First-principles data

compound; space group; experiment; method; remark; atomic volume [A^3/atom]
intermetallic IrRh; Pmmn; -; r2SCAN; -; 13.9
intermetallic CaPd3Al2; P6/mmm; -; LDA; -; 17.0
Mg2Sn3Se2Te3; Immm; -; r2SCAN; -; 28.1
magnesium zinc nickel oxide (Mg2ZnNiO4); Cmmm; -; PBEsol+U; not the ground state; 9.1
intermetallic Co2Cu5; C2/m; -; EAM (force field); -; 11.6
intermetallic Ag8Al; I4/mmm; -; r2SCAN; -; 17.0
Ca4Ir4Ru3Au; P2/m; -; PBEsol; -; 17.7
Zn2Cd2S3Se; Pmm2; -; PBEsol; -; 22.7
Sn2PbSSe2; Fmmm; -; GAM; -; 29.9
FeAl3; P42/mnm; -; SevenNet-0 (machine-learned potential); -; 15.6
CaLa2CSn; Cmmm; -; PET-OMAD-S (machine-learned potential); -; 26.4
intermetallic WMo; P4/nmm; -; EAM (force field); -; 15.8
HfTa4C3N; Cm; -; SG4; -; 12.1
Al10Ga2As3P5Sb4; Cm; -; PBEsol; -; 23.8
Cr6TiHfC4N4; P-1; -; SevenNet-l3i5 (machine-learned potential); -; 9.5
RbHg2InTe4; I222; -; r2SCAN; -; 39.7
strontium cobalt rhodium phosphide (SrCo3Rh2P2); Cm; -; PET-OMat-S (machine-learned potential); -; 14.6
indium aluminum sulfide (InAlS3); C2/m; -; rVV10; -; 23.7
sodium lithium bismuth oxide (Na5LiBi2O8); Cmmm; -; r2SCAN; -; 12.6
intermetallic Pd5AgSn3; P6_3/mcm; -; MACE-MPA-0 (machine-learned potential); -; 17.7
MnBaPF; P4/nmm; volume = 20.75 Å³/atom (293 K, diffraction); PBEsol; -; 18.2
PbSn3Zn2Rh8Fe2; I4/mmm; -; PBEsol; -; 14.9
Ca2CdAsBi; Cmc2_1; -; r2SCAN; -; 28.7
BaSiO3; R-3m; -; PBEsol; -; 11.8
GaAlMg2Te2Se3; C2/m; -; BEEF-vdW; -; 27.4
intermetallic TiNbMo6; P4/mmm; -; r2SCAN; -; 15.9
ZnCd3S3Te; Pm; -; r2SCAN; -; 26.0
strontium gold nitride (Sr2AuN); R-3m; Sr2AuN (Cmcm): volume = 23.61 Å³/atom (diffraction); PBEsol; -; 23.3
Sr2TeBr2; R-3m; -; SevenNet-l3i5+D3(BJ) (machine-learned potential); -; 36.3
lead bismuth oxide (PbBi2O6); P-31m; -; r2SCAN; -; 16.1
Cu2CaGeSe4; I-42m; -; PET-MAD-S 1.6 (machine-learned potential); -; 23.9
intermetallic CoCu2; I4/mmm; -; MEAM (force field); -; 11.7